First-principles data

compound & symmetry & theory & remark & C33 [GPa] & C44 [GPa] & C66 [GPa] & measured \\
\hline
ZrB12 & Fm-3m & HSE06 & - & 460 & 271 & 271 & C44 265 GPa (low-temperature measurement) \\
TmZn & Pm-3m & B3LYP & - & 98.2 & 49.0 & 49.0 & C44 52.2 GPa (300 K) \\
zinc-blende boron monoarsenide & - & HSE06+D3 & - & 308 & 170 & 170 & C44 149 GPa (cubic, single crystal, 298 K) \\
cubic thorium(IV) oxide & - & vdW-DF3-opt2 & - & 360 & 76.2 & 76.2 & C44 79.7 GPa (fluorite, single crystal, 300 K, ultrasonic pulse-echo) \\
orthorhombic zinc monoantimonide & Pbca & MS2 & - & 99.2 & 18.9 & 35.4 & - \\
BeAlSiO4(OH) & P21/c & PBE+D3 & - & 304 & 102 & 76.7 & - \\
CuAl2-type Zr2Ni & - & revPBE & - & 151 & 21.8 & 6.6 & C33 147 GPa (CuAl2 (C16) type), C44 23.99 GPa (single crystal, 293 K), C66 9.66 GPa (single crystal, 293 K) \\
triclinic CuWO4 & P-1 & revPBE+D3 & - & 174 & 70.4 & 69.0 & - \\
PbBrF (lead bromide fluoride) & P4/nmm & RPBE & it relaxed far from the starting structure & 2.1 & 0.6 & 14.1 & - \\
rock-salt europium monotelluride & - & AM05 & - & 103 & 15.9 & 15.9 & C44 16.3 GPa (single crystal, 77.6 K, ultrasonic velocities) \\
InSb (indium monoantimonide) & - & PBEsol & - & 61.2 & 27.5 & 27.5 & C44 30.2 GPa (cubic, single crystal, 298 K) \\
BaMnF4 (barium manganese tetrafluoride) & Cmc21 & rVV10 & - & 62.0 & 18.3 & 22.4 & - \\
B1 lithium chloride & - & BEEF-vdW & - & 52.7 & 26.8 & 26.8 & C44 24.9 GPa (300 K) \\
bixbyite scandium sesquioxide & - & RPBE & - & 252 & 79.4 & 79.4 & - \\
TiOCl & Pmmn & r²SCAN0 & - & 13.9 & 5.5 & 54.8 & - \\
η-TiNi3 & - & r²SCAN+D4 & - & 410 & 94.6 & 114 & - \\
L12 ScAl3 & Pm-3m & r²SCANh & - & 204 & 83.3 & 83.3 & - \\
strontiofluorite (strontium difluoride) & - & HSE06+D3 & - & 129 & 32.8 & 32.8 & C44 32.91 GPa (fluorite, single crystal, 77 K, ultrasonic) \\
B1 rubidium bromide & - & r²SCAN+D4 & - & 36.4 & 3.9 & 3.9 & C44 3.9 GPa (rock-salt, single crystal, 300 K) \\
A15 trimolybdenum silicide & - & optB86b-vdW & - & 483 & 112 & 112 & C44 130 GPa (single crystal, nanoindentation) \\
Cs2W3O9(TeO3) & P63 & PBE0 & - & 41.7 & 15.0 & 42.7 & - \\
NaNO2 (sodium nitrite) & Imm2 & r²SCAN0 & - & 73.1 & 15.7 & 10.9 & - \\
rock-salt titanium(IV) carbide & - & PBE & - & 512 & 170 & 170 & C44 175 GPa (cubic, single crystal, 298 K) \\
rutile ZnF2 & P42/mnm & RPBE & - & 164 & 28.3 & 62.6 & C33 192.2 GPa, C44 39.5 GPa, C66 80.7 GPa \\